Q: What does SevenNet-l3i5 (machine-learned potential) give for PbTi2HfO6 (space group R32) (remark: without LO-TO splitting)?
A: The top zone-centre optical mode is 568 1/cm.

Task: estimate the PBEsol result for TaVSi2 (space group Cmmm) (remark: doubtful: it includes the strain energy of another functional's geometry).
Answer: formation energy -0.31 eV atom⁻¹

Q: What does r2SCAN give for NbPb2ScO6 (space group Amm2)?
A: The computed bandgap energy is 3.15 eV.
Measurements on NbPb2ScO6 (alloy, Pm-3m) find a band gap of 3.2 eV (optical absorption edge).

Task: estimate the LDA result for V2MnNiO7 (space group C2).
Answer: magnetization M 0.59 μB/atom

Q: What does PBE give for BaCaV2O6 (space group P4/mmm)?
A: The electronic DOS in a window of about ±0.2 eV centered on the Fermi energy is 0.335 states/eV per atom and the electron spin polarization in an energy window around EF is 10.04 %.

Task: estimate the LDA result for Mg4SSeTe2 (space group Amm2).
Answer: computed bandgap energy 1.54 eV

Task: estimate the rigid-ion Morse (force field) result for ZrO2 (space group P42/nmc) (+3.38% [110]/[001] shear strain) (remark: doubtful).
Answer: ΔE vs. the undeformed cell 4.370 meV atom⁻¹ and shearing stress 3.766 GPa

Task: estimate the HSE06@PBE result for InGaP2 (space group P3m1) (+2.4% biaxial strain in the (0001) plane).
Answer: computed bandgap energy 1.13 eV
As measured, InGaP2 (phase not stated) has a band gap of 1.83 eV (p-type layer in tandem cell).

Q: What does r2SCAN+rVV10 give for Bi2Hg (space group Fmmm) (remark: doubtful: it includes the strain energy of another functional's geometry)?
A: The formation energy is 0.09 eV atom⁻¹.

Q: What does PBE0@PBE give for ZnMg3O4 (space group C2/m)?
A: The computed smallest valence-to-conduction band gap at the same k-point is 5.917 eV.

Task: estimate the PBE result for Si2CGe (space group Pmm2).
Answer: formation energy 0.38 eV atom⁻¹

Q: What does PBEsol give for FeCoNi2B2 (space group Fmm2)?
A: The magnetization M is 0.50 μB/atom.

Task: estimate the SevenNet-l3i5 (machine-learned potential) result for Mg3SSe2 (space group P3m1) (-1% [11-20] uniaxial strain).
Answer: atomic volume 25.5 A^3/atom

Task: estimate the PET-OMAD-S (machine-learned potential) result for a sheet of CdI2.
Answer: average in-plane Young's modulus of the sheet 21.39 N/m

Task: estimate the HSE06@PBE result for a sheet of Ga2TeSe (uniaxial Δa/a0 = +2%, with a the shortest lattice vector).
Answer: computed bandgap energy 1.74 eV

Q: What does PET-OMat-S (machine-learned potential) give for SnMg8SiGe2 (space group I4/mmm) (remark: without LO-TO splitting)?
A: The top zone-centre optical mode is 306 1/cm.

Q: What does r2SCAN give for Mo3KS3 (space group P63/m) (biaxially strained by -0.5% in the (0001) plane)?
A: The computed bandgap energy is 0.00 eV.

Task: estimate the PBEsol result for Sn2Si3 (space group Imm2) (biaxially strained by +0.5% in the (100) plane).
Answer: a-axis length 4.108 Å, cell parameter along the b axis 20.88 Å, c 5.929 Å, theoretical density 4.201 g/cm3, mean NN distance 2.460 Å and minimum distance from Si to its nearest neighbors 2.353 Å

Q: What does PBEsol give for MgZn3O4 (space group Pc)?
A: The atomic volume is 11.9 A^3/atom.

Q: What does PBE give for Ag2O3 (space group Fdd2) (+2.4% [001] uniaxial strain)?
A: The a-axis length is 10.53 Å, the cell parameter along the b axis is 12.86 Å, the c is 3.943 Å, the theoretical density is 6.563 g/cm3, the mean NN distance is 2.002 Å and the minimum distance from Ag to its nearest neighbors is 1.981 Å.
As measured, Ag2O3 (Fdd2) has a = 10.49, b = 12.869, c = 3.664 Å (diffraction, on the paper's own axes). As measured, unstrained Ag2O3 (Fdd2) has a density of 7.084 g/cm³.

Q: What does PET-OMAD-S (machine-learned potential) give for InPd2Ge (space group Pmn21)?
A: The atomic volume is 17.1 A^3/atom.

Q: What does HSE03 give for AlP (space group P63/mmc)?
A: The computed bandgap energy is 0.00 eV.
As measured, AlP (cubic, F-43m) has a band gap of 2.42 eV.

Task: estimate the rVV10 result for SiSI2 (space group C2/m).
Answer: atomic volume 32.4 A^3/atom

Q: What does HSE06@PBE give for GeSi3 (space group Pmn21) (biaxially strained by -1.5% in the (010) plane)?
A: The computed bandgap energy is 0.88 eV.